Simulation summary

trigonal Bi2Sb4Te7Se2 [P-3m1] / r2SCAN+D4 / atomic volume 32.3 Å³ per atom
neighborite (NaMgF3) / GGA-PBE / atomic volume 11.8 Å³ per atom [measured: volume 11.29 Å³/atom (300 K, diffraction)]